SCAN+rVV10 predicts that ScSi$_2$TaO$_8$ [I$\bar{4}$] has a theoretical maximum gap around the Fermi energy of 3.977 eV and a theoretical electronic gap between occupied and empty levels of 3.977 eV.

HSE06 hybrid DFT gives CuHg$_2$AlTe$_4$ [Pmn2$_1$] a theoretical maximum gap around the Fermi energy of 1.027 eV and a theoretical electronic gap between occupied and empty levels of 1.027 eV.

DFT-LDA predicts that an Al substitutional on Pb (next to 5 S and 1 Se) in Pb$_3$S$_2$Se [P4/mmm] (1/12 substitution) (remark: doubtful: the cells may differ in a second way, such as a distortion that only some of them made, so their differences needn't come from the stated change) has a theoretical maximum gap around the Fermi energy of 0.426 eV and a theoretical electronic gap between occupied and empty levels of 0.000 eV.

DFT-LDA gives Ca$_2$AuO$_2$Br [R$\bar{3}$m] a theoretical maximum gap around the Fermi energy of 2.782 eV and a theoretical electronic gap between occupied and empty levels of 2.782 eV.

HSE06 hybrid DFT gives a Te substitutional on Se (site 2 of 3) in SrPSe$_3$ [P2$_1$/c] (1/24 substitution) a theoretical maximum gap around the Fermi energy of 3.143 eV and a theoretical electronic gap between occupied and empty levels of 3.143 eV.

DFT (PBEsol) gives a Cr substitutional on Ta in Ta$_2$SnO$_6$ [C2/c] (1/8 substitution) (remark: doubtful) a theoretical maximum gap around the Fermi energy of 0.442 eV.

r2SCAN meta-GGA gives an Er substitutional on Sc in wolframite-type ScNbO$_4$ (1/4 substitution) (remark: doubtful) a theoretical maximum gap around the Fermi energy of 3.413 eV. When ScNbO4 (P2/c) is measured, the optical gap is 4.8 eV (from a fit with excitons, not a Tauc plot, at room temperature, by diffuse reflectance, on a powder).

HSE06 hybrid DFT predicts that CdAs2 [I4122] has a theoretical maximum gap around the Fermi energy of 0.942 eV and a theoretical electronic gap between occupied and empty levels of 0.942 eV. In the lab, it shows a band gap of 1.0 eV (approximate value, crystalline).

MS1 predicts that neutral S on the Se site in CdHgSSe [Pmn2$_1$] (32-atom supercell) has a theoretical maximum gap around the Fermi energy of 0.303 eV and a theoretical electronic gap between occupied and empty levels of 0.303 eV.

DFT (PBEsol) predicts that a neutral As vacancy (site 1 of 4) in In2Al3PAs4 [Imm2] (30-atom cell) has a theoretical maximum gap around the Fermi energy of 0.682 eV and a theoretical electronic gap between occupied and empty levels of 0.000 eV.

GW (G0W0 from r2SCAN) predicts that a S substitutional on O (site 1 of 3) in PbSnO$_3$ [C2/c] (1/24 substitution) has a theoretical maximum gap around the Fermi energy of 2.588 eV and a theoretical electronic gap between occupied and empty levels of 2.588 eV. As measured, undoped PbSnO3 (Fd-3m) has a band gap of 2.8 eV (powder, UV-vis diffuse reflectance).

HSE06 hybrid DFT predicts that InAlB$_2$P$_4$ [Pmm2] has a theoretical maximum gap around the Fermi energy of 1.098 eV and a theoretical electronic gap between occupied and empty levels of 1.098 eV.

AM05 predicts that PbCd$_4$S$_3$Se$_2$ [C2/m] (remark: doubtful: the k-points may have missed a band edge, or a crossing of bands) has a theoretical maximum gap around the Fermi energy of 0.403 eV and a theoretical electronic gap between occupied and empty levels of 0.403 eV.

B3LYP predicts that an Al substitutional on Ga (site 2 of 7) in ordered In$_{0.125}$Ga$_{0.875}$N [Pm] (1/14 substitution) has a theoretical maximum gap around the Fermi energy of 3.096 eV and a theoretical electronic gap between occupied and empty levels of 3.096 eV.

HSE06 hybrid DFT predicts that a Re substitutional on Sn in α-PbO2-type SnO$_2$ (1/8 substitution) has a theoretical maximum gap around the Fermi energy of 1.730 eV, a theoretical electronic gap between occupied and empty levels of 1.195 eV and a net spin magnetic moment per cell of 3 Bohr magnetons. Measurements on SnO2 (Pbcn) find a band gap of 3.74 eV (film, optical transmission).

HISS gives neutral S on the Bi site (3-fold site) in a sheet of Bi$_2$Sb$_2$S$_3$Se$_3$ (30-atom supercell) a theoretical maximum gap around the Fermi energy of 1.509 eV, a theoretical electronic gap between occupied and empty levels of 1.509 eV, a net spin magnetic moment per cell of 1 Bohr magnetons and a largest atomic spin magnetic moment of 0.284 Bohr magnetons.

WC predicts that neutral Sb on the P site (site 3 of 3) in Al$_2$B$_2$P$_3$Sb [R3m] (32-atom supercell) has a theoretical maximum gap around the Fermi energy of 0.467 eV and a theoretical electronic gap between occupied and empty levels of 0.467 eV.

HISS+SOC gives the neutral Se vacancy (site 1 of 3) in Zn$_7$Se$_6$Te [Imm2] (28-atom supercell) a theoretical maximum gap around the Fermi energy of 2.282 eV and a theoretical electronic gap between occupied and empty levels of 2.282 eV.

HSE06 hybrid DFT gives a Zn substitutional on Li in Li$_2$CuAsS$_4$ [I$\bar{4}$2m] (1/8 substitution) a theoretical maximum gap around the Fermi energy of 1.504 eV and a theoretical electronic gap between occupied and empty levels of 0.000 eV.

HSE06+D3(BJ) predicts that SnGeSSe3 [P-1] has a theoretical maximum gap around the Fermi energy of 0.494 eV and a theoretical electronic gap between occupied and empty levels of 0.494 eV.

HSE06+D3(BJ) predicts that a Sb substitutional on Zn (site 1 of 2) in Sn$_3$ZnO$_4$ [Amm2] (1/4 substitution) has a theoretical maximum gap around the Fermi energy of 0.723 eV and a theoretical electronic gap between occupied and empty levels of 0.000 eV.

DFT (PBEsol) gives an Al substitutional on Zn in Mg$_4$Zn$_3$O$_7$ [R3] (1/6 substitution) a theoretical maximum gap around the Fermi energy of 2.440 eV and a theoretical electronic gap between occupied and empty levels of 0.000 eV.

SCAN0 gives the neutral Te vacancy (site 9 of 9) in BiSb$_5$Te$_9$ [P3m1] (45-atom supercell) a theoretical maximum gap around the Fermi energy of 1.208 eV and a theoretical electronic gap between occupied and empty levels of 1.208 eV.

PBE0 gives wurtz-stannite AgCd$_2$GaS$_4$ a theoretical maximum gap around the Fermi energy of 2.895 eV and a theoretical electronic gap between occupied and empty levels of 2.895 eV. Experiment gives AgCd2GaS4 (Pmn21) a band gap of 2.15 eV (300 K).